RPBE gives AuHf2 in I4/mmm a formation energy of -0.4 eV per atom.
BEEF-vdW predicts that Re3B in Cmcm has a formation energy of -0.2 eV per atom.
AM05 predicts that B2 ZnTm has a formation energy of -0.3 eV per atom.
HSE06+D3 predicts that L12 Rh3Sc has a formation energy of -0.8 eV per atom. Experimentally, it has a formation enthalpy of -207 kJ/mol (give or take 0.015, by direct synthesis calorimetry).
RPBE predicts that Mo2Hf in Fd-3m has a formation energy of -0.2 eV per atom. When it is measured, the formation enthalpy is -19.2 kJ/mol (powder, high-temperature direct synthesis calorimetry).
vdW-DF3-opt2 predicts that hauerite (MnS2) in Pa-3 has a formation energy of -0.6 eV per atom. When it is measured, the formation enthalpy is -223.8 kJ/mol (hauserite, 298.15 K).
MACE-MPA-0 (a learned potential that was trained on PBE), at its own relaxed structure and not DFT's predicts that cubic Laves phase Pt2Pr has a formation energy of -1.0 eV per atom.
r²SCAN0 predicts that Li2EuGeS4 in I-42m has a formation energy of -1.5 eV per atom.
LDA gives USi3 in Pm-3m a formation energy of -0.4 eV per atom. As measured, it has a formation enthalpy of -31.6 kcal/mol (298 K).
rVV10 predicts that FeAl2O4 in Fd-3m has a formation energy of -2.6 eV per atom. In experiments on it, the formation enthalpy is -1950.5 kJ/mol (hercynite, 298 K).
PBE+U gives thortveitite-type Mn2P2O7 in C2/m a formation energy of -2.5 eV per atom.
PBEsol predicts that rock-salt KBr in Fm-3m has a formation energy of -1.7 eV per atom. When KBr (Fm-3m) is measured, the formation enthalpy is -392.17 kJ/mol (298 K).
BEEF-vdW gives rock-salt VO a formation energy of -1.7 eV per atom. As measured, VO (Fm-3m) has a formation enthalpy of -431.8 kJ/mol (face-centred cubic, 298 K).
vdW-DF-cx gives Ti2GaN in P63/mmc a formation energy of -1.3 eV per atom.
vdW-DF2 predicts that LuSi in Cmcm has a formation energy of -0.5 eV per atom.
rVV10 gives hexagonal InTbO3 in P63cm a formation energy of -2.7 eV per atom.
r²SCAN+D3 gives Ga3CuK2Se6 in C2/c a formation energy of -1.0 eV per atom.
r²SCAN, corrected for spin-orbit coupling gives Ta2SrO6 in Pnma a formation energy of -3.3 eV per atom.
RPBE gives WCeO4Cl in Pc a formation energy of -2.5 eV per atom.
PBE predicts that orthorhombic ZnSb in Pbca has a formation energy of 0.0 eV per atom. When ZnSb (Pbca) is measured, the formation enthalpy is -3.6 kcal/mol (298 K).
MS2 gives lakargiite (ZrCaO3) a formation energy of -3.4 eV per atom. As measured, it has a formation enthalpy of -1767 kJ/mol, or -3.662 eV/atom (298 K, Kubaschewski's thermochemical tables).
RPBE gives Eu3S4 in I-43d a formation energy of -1.8 eV per atom.
PBE0 predicts that In3Lu5 in P63/mcm has a formation energy of -0.4 eV per atom.
revTPSS predicts that tetragonal FeSe has a formation energy of -0.2 eV per atom. As measured, it has a formation enthalpy of -75.3 kJ/mol (298 K).
MS2 predicts that YB4 in P4/mbm has a formation energy of -0.6 eV per atom. When YB4 (P4/mbm) is measured, the formation enthalpy is -261.7 kJ/mol (UB4 type, 298 K, reaction calorimetry with Pt).
PBE0 gives Fe3P in I-4 a formation energy of -0.3 eV per atom. When it is measured, the formation enthalpy is -0.434 eV/atom (298 K).
AM05 gives tetragonal InAgSe2 a formation energy of -0.4 eV per atom. Measurements on InAgSe2 (I-42d) find a formation enthalpy of -241.8 kJ/mol, or -0.6265 eV/atom.
rVV10 predicts that Sn3HgCs2Se8 in P212121 has a formation energy of -0.6 eV per atom.
r²SCAN predicts that BaZnOS in Cmcm has a formation energy of -2.1 eV per atom.
optB86b-vdW predicts that pyrite-type MnTe2 in Pa-3 has a formation energy of -0.1 eV per atom. Experimentally, it has a formation enthalpy of -30 kcal/mol (298 K).
HSEsol predicts that orthorhombic Ba2SiO4 in Pnma has a formation energy of -3.2 eV per atom. When Ba2SiO4 (Pnma) is measured, the formation enthalpy is -2287.8 kJ/mol, or -3.3874 eV/atom (298 K).
MS2 predicts that CsCuZrS3 in Cmcm has a formation energy of -1.4 eV per atom.